## CuGaSnTe4 [I-4]
hybrid DFT (HSE06) results
atomic volume: 32 Å^3/atom

## Sr3InO (strontium indium oxide) [Pm-3m]
hybrid DFT (HSE06) results
min. optical phonon freq. at Γ (imag. as negative): 87.90 cm⁻¹

## tantalum monoarsenide (TaAs) [I4_1md], +1% uniaxial strain parallel to [001]
DFT (r2SCAN) results
remark: without LO-TO splitting
highest Γ-point phonon frequency: 255 cm⁻¹
expt.: TaAs (I41md): highest zone-centre phonon 261 cm⁻¹ (at room temperature, by polarised Raman scattering, on a single crystal)

## Y2Se2Te [P-3m1]
r2SCAN-L results
atomic volume: 29 Å^3/atom

## Al2Ga2TeS3Se2 [P1]
MACE-MPA-0 (machine-learned potential) results
atomic volume: 26 Å^3/atom

## BaIrNiZn [R3m]
DFT (LDA) results
formation energy per atom: -0.2 eV atom⁻¹

## Sr4P2BrI [R-3m]
PET-OMat-S (machine-learned potential) results
bulk modulus K: 28 GPa

## Cs3RbS2 [P-4m2], at 0.5 GPa
LAK results
calculated lowest direct bandgap: 2.157 eV

## ordered ZnGa0.5Al0.5 [C2/m], external pressure of 12 GPa
hybrid DFT (HSE06) results
remark: without LO-TO splitting
highest Γ-point phonon frequency: 306 cm⁻¹

## Ti3InC (titanium indium carbide) [Cmmm]
DFT (LDA) results
density of electronic states g(E) within roughly 0.2 eV on either side of the Fermi level: 0.543 states/eV per atom

## Pb4MgS5 (lead magnesium sulfide) [R-3m]
hybrid DFT (HSE06) results
calculated lowest direct bandgap: 1.069 eV

## In2GaTe3 (indium gallium telluride) [P-3m1], -2% (0001) biaxial strain
DFT-PBEsol results
e-ph resistivity at 300 K (I ∥ ab): 19.78 μΩ cm
ρ_c (phonon-limited, 300 K): 19.32 μΩ cm
λ_ep: 0.612
electron mean free path at 300 K: 6.705 nm

## Hg3Cu [Pm-3m]
MS0 results
density of electronic states g(E) within roughly 0.4 eV on either side of the Fermi level: 0.338 states/eV per atom

## Ti2FeZn3 [R-3m]
PBEsol+DMFT results
maximum long-time d-shell magnetic moment in the paramagnetic phase: 0.491 Bohr magnetons
instantaneous d-shell moment (maximum over sites): 1.867 Bohr magnetons
mass enhancement m*/m: 1.407

## Pb4At5I3 [Cm]
r2SCAN+rVV10 results
hole effective mass (harmonic mean over directions): 0.657 m_0
highest Gamma-point phonon wavenumber of the calculated cell: 118.0 cm⁻¹
formation energy referenced to the P63mc phases of PbAt2 and PbI2: 0.440 meV atom⁻¹

## Cd2HgZnSTe3 [Amm2]
DFT-PBEsol results
formation energy per atom: -0.3 eV atom⁻¹

## Rb3I2Cl [Cmcm]
DFT (r2SCAN) results
hole effective mass (harmonic mean over directions): 1.471 m_0
highest Gamma-point phonon wavenumber of the calculated cell: 104.8 cm⁻¹
formation energy referenced to the P63/mmc phases of RbI and RbCl: 21.00 meV atom⁻¹

## ScKF4 (scandium potassium fluoride) [P4/mmm]
DFT (r2SCAN) results
remark: doubtful
conduction-band effective mass: 3.47 m_0

## Lu-Ni-Sn compound LuNi4Sn [Cmmm]
hybrid DFT (HSE06) results
min. optical phonon freq. at Γ (imag. as negative): 58.29 cm⁻¹

## In5P4As [R3m]
DFT (r2SCAN) results
hole effective mass (harmonic mean over directions): 0.151 m_0

## magnesium orthovanadate (Mg3V2O8) [Cmce], +2.4% uniaxial strain parallel to [001]
DFT-PBEsol results
min. optical phonon freq. at Γ (imag. as negative): 134.3 cm⁻¹
average high-frequency dielectric constant: 3.791
n_avg (long-wavelength limit, mean over directions): 1.947

## Sr-Cu-Cd compound SrCu2Cd [R-3m]
MACE-MPA-0 (machine-learned potential) results
formation energy per atom: -0.1 eV atom⁻¹

## CuAu2SbS4 [I-42m]
DFT-PBEsol results
min. optical phonon freq. at Γ (imag. as negative): 18.18 cm⁻¹

## BaPtAuGe2 (barium platinum gold germanide) [I-4m2]
optPBE-vdW results
density of electronic states g(E) within roughly 0.2 eV on either side of the Fermi level: 0.585 states/eV per atom